| formula | space group | system | method | remark | result | lab value |
|---|---|---|---|---|---|---|
| C4H16Cl6N2Pt | Immm | at 8 gigapascals | r2SCAN+D3(BJ) | doubtful: the cell isn't fully relaxed | theoretical direct gap E_g,dir 2.094 eV | - |
| Ga4Se3S | P63mc | +1.2% uniaxial strain parallel to [1-100] | r²SCAN | doubtful | m_e* 0.18 mₑ | - |
| TaV3Ge8 | Immm | - | PET-OMat-S (machine-learned potential) | - | arithmetic mean of the Voigt and Reuss shear moduli 90.16 GPa; Young's modulus E in the Hill approximation 222.3 GPa; Poisson's ratio (Voigt–Reuss–Hill average) 0.233; longitudinal wave velocity of the polycrystalline aggregate 5.601 km s⁻¹; transverse sound velocity v_t of the polycrystalline aggregate 3.306 km s⁻¹; elastic Debye temperature θ_D 438.8 K | - |
| SrMg2PbTe4 | P2/m | - | SevenNet-l3i5 (machine-learned potential) | - | volume per atom 31.6 Å3/atom | - |
| Ta3BC3 | Imm2 | - | HSE | - | DOS near E_F (about ±0.2 eV) 0.240 states/eV per atom | - |
| infinite-layer SrCuO2 | P4/mmm | - | HSE | - | theoretical band gap E_g 0.00 eV | SrCuO2 (Cmcm): band gap 1.42 eV (single crystal, 300 K, polarized absorption) |
| InSe | C2/m | (100) plane strained biaxially by -0.5% | r2SCANh | doubtful: the k-points may have missed a band edge, or a crossing of bands | theoretical direct gap E_g,dir 2.234 eV | unstrained InSe (rhombohedral, R3m): smallest direct gap 1.35 eV |
| Co2Ga2Se5 | P-3m1 | - | optB88-vdW | - | electron spin polarization in an energy window around E_F 46.65 %; maximum local spin moment 1.041 μB | - |
| C6H3Cl2NO2 | P21/m | - | rVV10 | - | softest optical mode frequency at q = 0 (negative if unstable) 15.61 cm-1 | - |
| AlBNP | C2/m | on the lattice of GaBNP | HSE | - | theoretical direct gap E_g,dir 2.817 eV; orientationally averaged effective hole mass (harmonic average) 0.545 mₑ | - |
| scheelite-type CaMoO4 | I41/a | - | GGA-PBEsol | - | volume per atom 12.8 Å3/atom | volume 12.99 Å³/atom (298 K, diffraction) |
| BaLa2Se3 | P-3m1 | - | HSE | - | DOS near E_F (about ±0.2 eV) 0.344 states/eV per atom | - |
| Rh5RuAl6 | Cmmm | - | PET-OMat-S (machine-learned potential) | - | K_0 193 GPa | - |
| YNiAl4Ge2 | R-3m | - | GGA-PBEsol | - | DOS near E_F (about ±0.2 eV) 0.207 states/eV per atom | - |
| TiC | P63/mmc | at 4 GPa | rMS-RPBEl | - | volume per atom 10.7 Å3/atom | TiC (Fm-3m) at ambient pressure: volume 10.13 Å³/atom (diffraction) |
| C17H15NO4 | P1 | (001) plane strained biaxially by +2% | HSE06+D3(BJ) | - | theoretical band gap E_g 3.37 eV | - |
| K3NaCr2F12 | P-4m2 | - | r²SCAN | - | magnetic moment 0.22 μB/atom | - |
| Cd6InSb | I4/mmm | - | GGA-PBEsol | - | elastic constant C11 79.11 GPa; elastic constant C12 23.84 GPa; elastic constant C13 42.06 GPa; elastic constant C33 109.4 GPa; elastic constant C44 -9.14 GPa | - |
| In2Ga3As3Sb2 | R3m | -0.75% uniaxial strain parallel to [0001] | HSE | - | theoretical band gap E_g 0.00 eV | - |
| CaSnS2 | P4/mmm | - | PET-OMat-S (machine-learned potential) | - | elastic Debye temperature θ_D 323.7 K | - |
| Co2AgCu | Cm | - | HSEsol | doubtful: the cells may be in different spin or electronic states, so their differences needn't come from the stated change | DOS near E_F (about ±0.4 eV) 0.254 states/eV per atom; electron spin polarization in an energy window around E_F -10.58 %; maximum local spin moment 2.228 μB | - |
| In2Cu3 | R-3m | - | r²SCAN | - | DOS near E_F (about ±0.2 eV) 0.345 states/eV per atom | - |
| BaBi2HfO6 | R3 | - | HSE | - | theoretical band gap E_g 4.08 eV | - |
| Ga4NP2As | P3m1 | - | SCAN | - | DOS near E_F (about ±0.2 eV) 0.049 states/eV per atom | - |
| ZrTiPd2Cu2Al2 | P-4m2 | +0.75% uniaxial strain parallel to [001] | r²SCAN | - | DOS near E_F (about ±0.2 eV) 0.435 states/eV per atom; E(ε) − E(0) 0.242 meV/atom; σ_uniaxial (tensile > 0) 0.591 GPa | - |
| NbRu4Al | F-43m | - | PET-OMat-S (machine-learned potential) | - | arithmetic mean of the Voigt and Reuss shear moduli 50.41 GPa; Young's modulus E in the Hill approximation 141.0 GPa; elastic constant C11 269.0 GPa; elastic constant C12 211.7 GPa; elastic constant C44 73.60 GPa; Poisson's ratio (Voigt–Reuss–Hill average) 0.398 | - |
| Mg3La4Ge | P4/mmm | +1.5% biaxial strain in the (110) plane | LDA | - | DOS near E_F (about ±0.2 eV) 1.038 states/eV per atom | - |
| Br | Immm | - | LDA (VWN) | - | DOS near E_F (about ±0.2 eV) 0.719 states/eV per atom; average Fermi velocity 6.631 10⁵ m/s | - |
| C22H12S4 | P-1 | - | r2SCAN+D3(BJ) | - | arithmetic mean of the Voigt and Reuss shear moduli 5.41 GPa; Young's modulus E in the Hill approximation 14.38 GPa; Poisson's ratio (Voigt–Reuss–Hill average) 0.330 | - |
| Rb2Se5 | C2/m | - | HSE | - | theoretical direct gap E_g,dir 1.873 eV; orientationally averaged effective hole mass (harmonic average) 0.571 mₑ | - |
| Rb3MnO4 | I-42m | at 0.5 gigapascals | r²SCAN | - | volume per atom 20.5 Å3/atom | - |
| TlGaSeTe | R3m | - | PET-OMat-S (machine-learned potential) | doubtful: it includes the strain energy of another functional's geometry | ΔE_f -0.24 eV atom⁻¹ | - |